Calculated properties

When PbZnSeTe (P3m1, No. 156) is calculated with MACE-MPA-0 (machine-learned potential) (remark: without LO-TO splitting), the highest phonon wavenumber at q = 0 (without LO–TO splitting) is 183 cm-1.
We ran GGA-PBEsol on Ti2Si3C5 (P3m1, No. 156) (under 10 GPa) (remark: without LO-TO splitting) and found that its highest phonon wavenumber at q = 0 (without LO–TO splitting) is 896 cm-1.
We ran PET-OMat-S (machine-learned potential) on NbTiO4 (Cmmm) (remark: without LO-TO splitting) and found that its highest phonon wavenumber at q = 0 (without LO–TO splitting) is 634 cm-1.
When CsCl-type OsTi is calculated with GGA-PBE (remark: without LO-TO splitting), the highest phonon wavenumber at q = 0 (without LO–TO splitting) is 223 cm-1.
We ran LDA on tetragonal silicon disulfide (I-42d, No. 122) (remark: without LO-TO splitting) and found that its highest phonon wavenumber at q = 0 (without LO–TO splitting) is 545 cm-1. As measured, SiS2 (bulk chain structure of edge-sharing tetrahedra, Ibam) has a highest zone-centre phonon of 630 cm⁻¹ (Raman).
When Al2NP (P3m1) is calculated with PBE+D3(BJ) (remark: without LO-TO splitting), the highest phonon wavenumber at q = 0 (without LO–TO splitting) is 727 cm-1.
We ran rev-vdW-DF2 on 1T-platinum(IV) sulfide (P-3m1, No. 164) (-3.6% (0001) biaxial strain, out-of-plane dimension fixed) (remark: without LO-TO splitting) and found that its highest phonon wavenumber at q = 0 (without LO–TO splitting) is 345 cm-1. Measurements on PtS2 (P-3m1) find a highest zone-centre phonon of 343 cm⁻¹ (film, Raman).
We ran GGA-PBE on AgLi (Pm-3m) (on the lattice of AgMg) (remark: without LO-TO splitting) and found that its highest phonon wavenumber at q = 0 (without LO–TO splitting) is 250 cm-1.
We ran r²SCAN on In6PAs5 (P3m1, No. 156) (remark: without LO-TO splitting) and found that its highest phonon wavenumber at q = 0 (without LO–TO splitting) is 316 cm-1.
When ScNbO4 (Cmmm) is calculated with GGA-PBE (remark: without LO-TO splitting), the highest phonon wavenumber at q = 0 (without LO–TO splitting) is 778 cm-1.
When MnMgO2 (P3m1, No. 156) is calculated with SevenNet-0 (machine-learned potential) (remark: without LO-TO splitting), the highest phonon wavenumber at q = 0 (without LO–TO splitting) is 542 cm-1.
We ran LDA on zinc(II) oxide (F-43m, No. 216) ((111)-plane biaxial strain: -1.5%) (remark: without LO-TO splitting) and found that its highest phonon wavenumber at q = 0 (without LO–TO splitting) is 422 cm-1. Measurements on unstrained ZnO (P63mc) find a highest zone-centre phonon of 551.7 cm⁻¹ (single crystal, 10 K, inelastic neutron scattering).
We ran GGA-PBE on antifluorite rubidium sulphide (Fm-3m, No. 225) (under 6 GPa) (remark: without LO-TO splitting) and found that its highest phonon wavenumber at q = 0 (without LO–TO splitting) is 206 cm-1.
We ran GGA-PBE on ZnBeS2 (P3m1, No. 156) ((0001)-plane biaxial strain: +3%) (remark: without LO-TO splitting) and found that its highest phonon wavenumber at q = 0 (without LO–TO splitting) is 543 cm-1.
When ordered Ge1.5Si1.5N4 (R-3m, No. 166) is calculated with SevenNet-0 (machine-learned potential) (remark: without LO-TO splitting), the highest phonon wavenumber at q = 0 (without LO–TO splitting) is 900 cm-1.
We ran r²SCAN on ordered In0.75Ga0.25Se (Cmmm, No. 65) (fixed In3GaTe4 cell) (remark: without LO-TO splitting) and found that its highest phonon wavenumber at q = 0 (without LO–TO splitting) is 127 cm-1.
When ordered W0.25Mo0.75 (Cmmm, No. 65) is calculated with EAM (force field) (remark: without LO-TO splitting), the highest phonon wavenumber at q = 0 (without LO–TO splitting) is 280 cm-1.
When Cu2WTi (P4/mmm, No. 123) is calculated with PET-OMat-S (machine-learned potential) (remark: without LO-TO splitting), the highest phonon wavenumber at q = 0 (without LO–TO splitting) is 236 cm-1.
We ran GGA-PBE on wurtzite aluminum antimonide (+1% (11-20) biaxial strain, out-of-plane dimension fixed) (remark: without LO-TO splitting) and found that its highest phonon wavenumber at q = 0 (without LO–TO splitting) is 303 cm-1. As measured, unstrained AlSb (F-43m) has a highest zone-centre phonon of 319 cm⁻¹ (infrared reststrahlen reflectivity).
When MgCu2SiO4 (P-3m1) is calculated with MACE-MPA-0 (machine-learned potential) (remark: without LO-TO splitting), the highest phonon wavenumber at q = 0 (without LO–TO splitting) is 732 cm-1.
We ran EAM (force field) on CuCo (P-6m2, No. 187) (remark: without LO-TO splitting) and found that its highest phonon wavenumber at q = 0 (without LO–TO splitting) is 294 cm-1.
When ordered HfGe0.5Sn0.5 (R3m, No. 160) is calculated with PET-OMat-S (machine-learned potential) (remark: without LO-TO splitting), the highest phonon wavenumber at q = 0 (without LO–TO splitting) is 243 cm-1.
When Nb2Pd3Te8 (Pbam, No. 55) is calculated with GGA-PBE (remark: without LO-TO splitting), the highest phonon wavenumber at q = 0 (without LO–TO splitting) is 237 cm-1.
When SnTiSr2O6 (I4/m, No. 87) is calculated with MACE-MPA-0 (machine-learned potential) (remark: without LO-TO splitting), the highest phonon wavenumber at q = 0 (without LO–TO splitting) is 743 cm-1.
We ran PET-OMat-S (machine-learned potential) on diamond cubic tin (remark: without LO-TO splitting) and found that its highest phonon wavenumber at q = 0 (without LO–TO splitting) is 178 cm-1. When Sn (alpha-Sn, diamond structure, Fd-3m) is measured, the highest zone-centre phonon is 197 cm⁻¹ (film, Raman spectroscopy).
When MoWS2Se2 (Pm, No. 6) is calculated with PET-OMAD-S+D3(BJ) (machine-learned potential) (remark: without LO-TO splitting), the highest phonon wavenumber at q = 0 (without LO–TO splitting) is 439 cm-1.
We ran rigid-ion Morse (force field) on Ba2TiSnO6 (Fm-3m) (at 4 GPa) (remark: without LO-TO splitting) and found that its highest phonon wavenumber at q = 0 (without LO–TO splitting) is 829 cm-1.
When Zr2CaBaO6 (I-42m, No. 121) is calculated with GGA-PBEsol (remark: without LO-TO splitting), the highest phonon wavenumber at q = 0 (without LO–TO splitting) is 783 cm-1.
We ran GGA-PBEsol on B5P3As2 (R3m, No. 160) (uniaxial strain ε = +3% along [0001]) (remark: without LO-TO splitting) and found that its highest phonon wavenumber at q = 0 (without LO–TO splitting) is 755 cm-1.
We ran r²SCAN on cubic gallium antimonide (fixed AlSb cell) (remark: without LO-TO splitting) and found that its highest phonon wavenumber at q = 0 (without LO–TO splitting) is 217 cm-1. As measured, unstrained GaSb (zinc blende, F-43m) has a highest zone-centre phonon of 225.6 cm⁻¹ (Raman scattering).
When niobium phosphide (Fm-3m, No. 225) is calculated with GGA-PBE (remark: without LO-TO splitting), the highest phonon wavenumber at q = 0 (without LO–TO splitting) is 280 cm-1. In experiments on NbP (non-centrosymmetric body-centred tetragonal (NbAs type), I41md), the highest zone-centre phonon is 389.2 cm⁻¹ (single crystal, 300 K, polarized micro-Raman).
We ran PET-OMAD-S (machine-learned potential) on ordered Ge0.25Si0.75 (R3m, No. 160) (under 2 GPa) (remark: without LO-TO splitting) and found that its highest phonon wavenumber at q = 0 (without LO–TO splitting) is 501 cm-1. Experimentally, Ge0.25Si0.75 (diamond-type random alloy, Fd-3m) has a highest zone-centre phonon of 502 cm⁻¹ (film, 300 K, Raman scattering).